DFT results

AlBO$_3$ (P6$_3$22) / DFT-HSE06 / computed band gap 5.48 eV
AgZnInF6 (R3) / r2SCAN+rVV10 (remark: or more) / hole mass in the heaviest direction 50 mₑ
BaCd2P2 (P-3m1) / r2SCAN, over all directions / mean electron mass 0.19 m_e
LaMgPt (P-62m) / DFT-r2SCAN / bulk modulus 76 GPa
TiGeO$_4$ (Cmmm) / DFT-HSE06 / lattice thermal conductivity in its best direction at 300 K by the Boltzmann equation in HSE06 26.87 W/(m K)
Li$_2$NbN$_2$ (P$\bar{3}$m1) / r2SCAN+D4 / net moment 0.00 μB/atom
Lu$_3$Al$_5$O$_{12}$ (Ia$\bar{3}$d) / DFT-r2SCAN / bulk modulus 194 GPa; vs measured: bulk modulus = 189 GPa (single crystal, from single-crystal elastic constants)
ordered Cd$_{0.375}$Zn$_{0.625}$Br$_2$ (P2/m) / Boltzmann equation in r2SCAN+rVV10 / mean width of the phonons, as a share of their frequency, in r2SCAN with dispersion forces at 300 K 10.4 %
Mg$_3$Ta$_3$Au$_4$ (P4/mmm) / DFT-r2SCAN / bulk modulus 121 GPa
Sr3Bi2O (Pbam), temperature: 300, bands: hse06 / derived from Boltzmann transport at a constant relaxation time (r2SCAN's bands fitted to HSE06's, with spin-orbit coupling), and from Boltzmann transport with scattering in proportion to the density of states (r2SCAN's bands fitted to HSE06's, with spin-orbit coupling) / Seebeck coefficient without doping at 300 K on which both models agree 0.0 μV/K
As$_2$Te$_2$Se (C2/m) / DFT-r2SCAN / electron-phonon coupling λ with 0.05 electrons per atom in r2SCAN 0.74 / logarithmic mean energy of the phonons that couple with 0.05 electrons per atom in r2SCAN 8.4 meV / superconducting temperature by anisotropic theory with 0.05 electrons per atom in r2SCAN 3.3 K / superconducting temperature with 0.05 electrons per atom in r2SCAN 3.5 K
ZrBe$_4$C$_3$ (R$\bar{3}$m) / DFT-r2SCAN / energy of formation -0.41 eV/atom
Cu$_6$ZnGe$_2$ (P$\bar{6}$2m) / DFT-r2SCAN / width of the hyperbolic range of photon energy 0.00 eV / chroma C* 4 / lightness L* 85 / redness a* -2 / yellowness b* 3 / least plasma energy over polarisations 6.42 eV
LiAl4 (I4/m) / DFT-r2SCAN / width of the hyperbolic range of photon energy 0.00 eV / chroma C* 3 / lightness L* 92 / redness a* -2 / yellowness b* -2 / least plasma energy over polarisations 8.74 eV
TiNb2 (Fmmm) / DFT-r2SCAN / volume 17.8 Å³/atom
KGa4AlSnP6 (P3m1), temperature: 300 / Boltzmann equation in PET-MAD, on a structure that the potential relaxed and DFT didn't / mean lattice thermal conductivity at 300 K by the Boltzmann equation in a learned potential 13.48 W/(m K) / lattice thermal conductivity in its best direction at 300 K by the Boltzmann equation in a learned potential 18.33 W/(m K) / lattice thermal conductivity in its worst direction at 300 K by the Boltzmann equation in a learned potential 3.77 W/(m K) / ratio of the best direction's lattice thermal conductivity to the worst's at 300 K by the Boltzmann equation in a learned potential 4.86 / mean lattice thermal conductivity with one isotope of each element at 300 K by the Boltzmann equation in a learned potential 14.22 W/(m K) / mean width of the phonons, as a share of their frequency, at 300 K by the Boltzmann equation in a learned potential 0.63 %